Computed values

In the lab, CdSe0.6Te0.4 (hexagonal, P63mc) shows a band gap of 1.55 eV (film, optical absorption). With PBE0@PBE, we obtain for Cd₅Se₃Te₂ (space group #44) a calculated bandgap energy of 1.60 eV. Calculations on HfSnO₄ (space group #115) with HSE06 yield a calculated bandgap energy of 3.35 eV. With SCAN, we obtain for WPt (space group Pmma) (-3% biaxial strain in the (100) plane) a calculated bandgap energy of 0.00 eV. With GGA-PBEsol, we obtain for Ge₂N₂O (space group #36) a calculated bandgap energy of 2.78 eV.